Computed values

Experimentally, the (10-10) surface of ZnO (P63mc) has an electron affinity of 4.6 eV ((10-10) face). PW91 predicts that the (10-10) surface of wurtzite ZnO (space group P63mc) (8.5 Å film) has an electron affinity of 4.72 eV.

In the lab, BN (cubic, F-43m) shows an electron affinity of -0.3 eV. DFT-PBE gives a w-BN(10-10) slab (15.5 Å film) an electron affinity of 2.59 eV.

WC predicts that the (11-20) surface of K2PdC2 (space group P-3m1) (10.4 Å film) has an electron affinity of 1.51 eV.

DFT-PBEsol predicts that the (11-20) surface of InAlPSb (space group P3m1) (8.5 Å film) has an electron affinity of 3.85 eV.

DFT-PBE gives a Sr2F3Cl(11-20) slab (space group R3m, no. 160) (8.3 Å film) an electron affinity of 1.42 eV.

HSEsol gives the (100) surface of ScIn2N3 (space group Cmc21) (16.0 Å film) an electron affinity of 4.04 eV.

rev-vdW-DF2 predicts that a 2D slab of orpiment (As2S3) (space group P2_1/c, no. 14) (1 layer) has an electron affinity of 3.99 eV.

DFT-PBEsol gives the (100) surface of InAl2PAs2 (space group I-4m2) (6.1 Å film) an electron affinity of 5.03 eV.

DFT-PBEsol gives a 2D slab of Sc2Ge2S5 an electron affinity of 5.09 eV.

DFT-PBE predicts that an orthorhombic perovskite ScAlO3(001) slab (4.9 Å film) has an electron affinity of 2.91 eV.

DFT-PBEsol gives a TiGeO4(100) slab (space group Pmn2_1, no. 31) (5.8 Å film) an electron affinity of 5.04 eV.

HSE06@PBE predicts that an ordered Ge0.4Si0.6(001) slab (space group C2/m, no. 12) (16.0 Å film, hydrogen-capped) has an electron affinity of 3.47 eV.

HSE06@PBE gives a 2D slab of ordered Sn0.5Ge0.5Se0.25Te0.75 (space group Pm, no. 6) (1 layer) (remark: doubtful: the step to a band edge, which was taken from another method's bands, may not hold here) an electron affinity of 3.43 eV.

DFT (r2SCAN) gives a Rb2SiF6(110) slab (space group Fm-3m, no. 225) (12.2 Å film) an electron affinity of 0.81 eV.

Experimentally, HfO2 (phase not stated) has an electron affinity of 2.5 eV. DFT (r2SCAN) predicts that the (010) surface of monoclinic HfO2 (space group P21/c) (7.7 Å film) has an electron affinity of 1.53 eV.

DFT (LDA) predicts that a 2D slab of CdI2-type MgCl2 (3 layers) has an electron affinity of 2.98 eV.

Experimentally, GaAs (cubic, F-43m) has an electron affinity of 4.07 eV. HSE06@PBE predicts that a 2H-GaAs(10-10) slab (10.4 Å film) has an electron affinity of 3.63 eV.

DFT (r2SCAN) gives a KO3Br(11-20) slab (space group R3m, no. 160) (11.8 Å film) an electron affinity of 2.18 eV.

LDA+SOC gives a sheet of PtS2 (space group P-3m1) (1 layer) an electron affinity of 4.80 eV.

HSE03 predicts that an ordered PbS0.2Se0.4Te0.4(010) slab (space group R3m, no. 160) (8.8 Å film) has an electron affinity of 3.56 eV.

optB86b-vdW predicts that a 2D slab of ordered SnSe0.25S1.75 (space group P3m1, no. 156) (1 layer) (remark: doubtful) has an electron affinity of 5.33 eV.

MS2 gives an Al2GaNP2(11-20) slab (space group P3m1, no. 156) (3.6 Å film) an electron affinity of 3.67 eV.

DFT-PBEsol gives an ordered Ga0.25Al0.75N(11-20) slab (space group P3m1, no. 156) (6.3 Å film) an electron affinity of 3.44 eV.

DFT-PBEsol gives a Ga2AlPAs2(100) slab (space group I-4m2, no. 119) (7.9 Å film) an electron affinity of 4.21 eV.